Calculated properties

formula, space group, system, theory, result, measured
Ga2InNi6Mn3, "P-3m1, #164", "(10-10) surface, film 3.6 angstroms in thickness", PET-OMat-S (machine-learned potential), surface energy 1.77 J/m², -
PdPtTe2, P21/m, "(010) surface, 4.0 Å film", PET-OMat-S (machine-learned potential), surface energy 0.45 J/m², -
AlGaIn2As4, "Cm, #8", "(010) surface, film 8.3 angstroms in thickness", SevenNet-l3i5 (machine-learned potential), surface energy 0.49 J/m², -
ScAlN2, R-3m, "(11-20) surface, 4.6 Å film", PET-MAD-S 1.6 (machine-learned potential), surface energy 3.28 J/m², -
GeAsSe, -, freestanding sheet, DFT-PBEsol, electron affinity 3.79 eV, -
silica, "I41/amd, #141", "(100) surface, film 7.0 angstroms in thickness", DFT-r2SCAN, ionization energy 7.45 eV, SiO2 (amorphous): ionisation energy = 9.4 eV
tin diselenide, "I-42d, #122", "(110) surface, film 22.3 angstroms in thickness", DFT-PBE, surface energy 0.41 J/m², -
tetragonal zirconium dioxide, -, "(100) surface, film 8.9 angstroms in thickness", DFT (LDA), ionization energy 5.42 eV, -
orthorhombic InS, Pnnm, -, HSE06@PBE, computed band gap 1.53 eV, band gap = 1.9 eV (orthorhombic)
Zn2SeTe, P3m1, -, DFT-PBE, lattice constant a 4.210 Å; lattice constant c 6.913 Å, -
α-cadmium diphosphide, -, "(010) surface, film 8.2 angstroms in thickness", DFT-PBE, computed band gap 0.74 eV, "bulk CdP2 (P43212): band gap = 2.02 eV (single crystal, 293 K)"
cadmium oxide, "Fm-3m, #225", "(001) surface, film 20.9 angstroms in thickness", MACE-MPA-0 (machine-learned potential), surface energy 0.51 J/m², "CdO (Fm-3m): mean surface energy = 0.5 J/m² (rough surface enthalpy from heat of dissolution of powder, heat of solution calorimetry)"